- Ta2W2Cu [I4/mmm]: optB88-vdW formation energy 0.07 eV per atom
- trigonal GaAl₃As₃Sb [P3m1, no. 156], -1.2% biaxial strain in the (0001) plane: B1WC calculated smallest direct gap 1.043 eV, energy relative to the unstrained cell 3.694 meV/atom, mean in-plane stress, positive in tension -1.978 GPa
- K3BrCl2F6 [C2/m]: r²SCAN formation energy -1.84 eV per atom
- tetragonal CaY₃ [P4/mmm, no. 123]: WC formation energy 0.07 eV per atom
- tetragonal Y₄Si₂N [I4/mmm, no. 139]: PBEsol (remark: without LO-TO splitting) highest zone-center phonon frequency 509 cm⁻¹
- rock salt HfN [Fm-3m, no. 225], +1.8% shear strain between [110] and [001]: optB86b-vdW density of states within about 0.2 eV of the Fermi level 0.303 states/eV per atom, mean Fermi velocity 10.80 10⁵ m/s, Drude plasma energy (mean over directions) 9.167 eV, resistivity times mean free path, ρλ (mean over directions) 6.639 10⁻¹⁶ Ω m², energy relative to the unstrained cell 1.278 meV/atom, shear stress 2.004 GPa [measured: HfN (Fm-3m): plasma energy 7.3 eV (film, 295 K, Drude-Lorentz fit to published optical spectra)]
- MnCoNiCd [F-43m]: PBEsol density of states within about 0.2 eV of the Fermi level 0.746 states/eV per atom, mean Fermi velocity 2.392 10⁵ m/s, spin polarisation near the Fermi level 10.71 %, shear modulus (Hill average) 57.36 GPa, Young's modulus (Hill average) 153.7 GPa, elastic constant C11 193.1 GPa
- trigonal ordered GaSb₀.₇₅As₀.₂₅ [P3m1, no. 156]: N12-SX calculated band gap 0.00 eV [measured: GaSb0.75As0.25 (alloy, F-43m): band gap 0.68 eV (polycrystal, 300 K, optical)]